Computed values

- BiAsSe2Te, sheet, two layers, parallel, Te over Se: PBE+D3(BJ) theoretical lowest direct band-gap energy E_dir 0.728 eV
- InTe, sheet, two layers, turned 180°, Te over Te: HSE06 ionisation energy 5.59 eV
- Al2AsSb [R3m]: LDA harmonic average of the effective mass of holes over crystal directions 0.193 mₑ
- tetragonal La2Bi [I4/mmm]: PBEsol ΔEf -0.78 eV/atom
- monoclinic PdPtAs4 [C2], 2 + 2 superlattice: PBEsol Debye temperature (elastic) 291.9 K
- MoS2, sheet, two layers, turned 180°, S over Mo: vdW-DF-cx theoretical electronic band gap 1.22 eV
- tetragonal ThPS [P4/nmm]: PBEsol cell volume per atom 20.7 Å3/atom
- NbSSe, sheet, two layers, parallel, Se over S: rSCAN N(E) within ~0.2 eV of EF 0.880 states/eV per atom
- tetragonal Zn2GeS4 [I-42m]: LDA ΔEf -0.68 eV/atom
- VTe2, sheet, two layers, turned 180°, Te over V: WC max. atomic spin moment ms 0.942 μ_B
- hexagonal ordered W0.5Mo0.5SeS [P-6m2], 2 + 2 superlattice: r2SCAN+rVV10 harmonic average of the effective mass of holes over crystal directions 0.778 mₑ
- hexagonal ordered ZrMo0.5W0.5N2 [P-6m2], 2 + 2 superlattice: PBE cell volume per atom 12.9 Å3/atom
- MgCdO2 [P-4m2]: PBEsol B0 112 GPa
- Zn2AsBr, sheet, two layers, turned 180°, Br over As: PBE+D3(BJ) bilayer binding energy 0.196 J m-2
- ZrSeTe, sheet, two layers, turned 180°, Te over a hollow: PBE (remark: doubtful) electron affinity 5.10 eV
- orthorhombic Au2CuPdIn3Sn [Pmm2], 3 + 3 superlattice: PBEsol N(E) within ~0.4 eV of EF 0.364 states/eV per atom
- cubic Cu3RhN [Pm-3m]: PBE magnetization M 0.08 μ_B/atom
- Cd2AsI, sheet, two layers, turned 180°, I over a hollow: HSE06@PBE theoretical electronic band gap 0.78 eV
- MnP-type PdGe [Pnma]: MACE-MPA-0 (machine-learned potential) ΔEf -0.46 eV/atom
- monoclinic ordered PdSi0.25Ge0.75 [Pm]: WC (remark: doubtful: it includes the strain energy of another functional's geometry) ΔEf -0.52 eV/atom
- rhombohedral Hf3CN [R-3]: PBE N(E) within ~0.4 eV of EF 0.552 states/eV per atom
- hexagonal close-packed Pd: PBEsol cell volume per atom 14.6 Å3/atom; vs experimental value: Pd (Fm-3m): volume = 14.71 Å³/atom (diffraction)
- ScInO3 [P-3m1], 2 + 2 superlattice: PBEsol (remark: doubtful) harmonic average of the effective mass of holes over crystal directions 1.898 mₑ
- hexagonal MoSTe [P63mc]: PBE+D3(BJ) density 6.980 g/cc, mean nearest-neighbour (NN) spacing 2.515 angstrom, a-axis length 3.317 angstrom, unit-cell edge length c 12.76 angstrom, mean interatomic distance between tellurium and its 3 nearest neighbouring atoms 2.714 angstrom